First-principles data

C3H6O2 [P2_1/c] by r²SCAN+rVV10 → elastic constant C44 5.6 GPa, elastic constant C55 6.8 GPa, elastic constant C66 2.9 GPa, elastic constant C15 1.9 GPa, elastic constant C25 0.2 GPa, elastic constant C35 4.9 GPa
Y2ZrPd3Al3 [Amm2] by r2SCAN → computed E_g 0.00 eV
CsCl-type TbCd by r2SCAN → atomic volume 26.1 Å^3/atom [measured: volume = 26.03 Å³/atom (diffraction)]
thortveitite-type In2Ge2O7 [C2/m] by r2SCAN → compression modulus 150 GPa
BaCu3Ga2 [C2/m] by r2SCAN → ΔH_f -0.22 eV atom⁻¹
YMnAl3 [Pnma] by r2SCAN → DOS(E_F) 0.44 per eV per atom
aluminum thiophosphate [P222] by r²SCAN+rVV10 → crystal density 2.04 g/cm^3
MgIr2Ga2 [P4/mbm] by r2SCAN → ΔH_f -0.50 eV atom⁻¹
Ag2AuVS4 [I-42m] by r2SCAN → nearest-neighbour V–S distance 2.17 Å, nearest-neighbour Au–S distance 2.50 Å, nearest-neighbour Ag–S distance 2.52 Å
silver hexaselenohypodiphosphate [P2_12_12_1] by HSE06 → computed E_g 1.87 eV
NdFe4Al8 [I4/mmm] by r2SCAN → imaginary dielectric function ε_2 (interband only) at 0.5 eV 59, imaginary dielectric function ε_2 (interband only) at 0.75 eV 36, imaginary dielectric function ε_2 (interband only) at 1 eV 29, imaginary dielectric function ε_2 (interband only) at 1.25 eV 25, imaginary dielectric function ε_2 (interband only) at 1.5 eV 24, imaginary dielectric function ε_2 (interband only) at 2 eV 18
PbPtI6 [C2/m] by r²SCAN+rVV10 → average atomic basin volume of lead from Bader analysis 28.5 Å³, average atomic basin volume of platinum from Bader analysis 18.6 Å³, average atomic basin volume of iodine from Bader analysis 45.5 Å³
BaGa2Cl8 [P2/c] by r²SCAN+rVV10 shifted to the HSE06 gap → long-wavelength index of refraction 1.68, high-frequency relative permittivity 2.84, index of refraction at 589 nm 1.71, Δn (long-wavelength limit) 0.007, Δn(589 nm) 0.008, Abbe number (ν_d) 44
Nb2RhAu2 [Immm] by r2SCAN → spectral position of the reflectivity minimum 400 nm, reflectivity at the bottom of the spectral dip 51 %
Ba2BiF8 [Imm2] by r2SCAN → linear pressure coefficient of E_g -22.5 meV/GPa, computed bandgap volume deformation potential α_V 1.17 eV, computed derivative of the smallest direct gap with respect to ln V 0.21 eV, logarithmic volume derivative of the magnetic moment 0.06, bulk modulus (K) 52.1 GPa
Sc2US4 [Cmcm] by r2SCAN → net magnetization 0.43 μB/atom
Be3Mn4Ge3O12Se [P-43n] by r²SCAN+U → shear modulus μ 39.3 GPa, Young's modulus 105 GPa, Poisson ratio (ν) 0.34, crystal density 3.96 g/cm^3, bulk modulus (K) 111 GPa, universal elastic anisotropy index 0.26
Y3PdGe2 [Pnma] by r2SCAN → EFG V_zz (Pd) 18.6 ×10²¹ V/m², η_Q(Pd) 0.17, magnitude of the Pd quadrupole coupling constant 296 MHz, max. NQR freq. (Pd) 88.5 MHz
BaCu2Sn2 [I4/mmm] by r2SCAN → EFG V_zz (Ba) 0.53 ×10²¹ V/m², η_Q(Ba) 0.00, magnitude of the Ba quadrupole coupling constant 3.02 MHz, max. NQR freq. (Ba) 1.51 MHz, EFG V_zz (Cu) -0.71 ×10²¹ V/m², η_Q(Cu) 0.00
NaNpH2Cl8 [P-1] by r²SCAN+rVV10 → magnitude of the H quadrupole coupling constant 0.165 MHz, max. NQR freq. (H) 0.124 MHz
Ba2Al6O11 [Pnnm] by HSE06 → computed E_g 5.97 eV
NiRh4IrGa2 [P4/mmm] by r2SCAN → DOS(E_F) 0.67 per eV per atom
Sb3SeI4Cl3 [P3m1] by r²SCAN+rVV10 → EFG V_zz (Cl) -12.0 ×10²¹ V/m², η_Q(Cl) 0.07, magnitude of the Cl quadrupole coupling constant 23.8 MHz, max. NQR freq. (Cl) 11.9 MHz
NaMg2(SO3)2(OH)·H2O [P-1] by r²SCAN+rVV10 → elastic constant C45 2.0 GPa, elastic constant C46 2.0 GPa, elastic constant C56 -10.5 GPa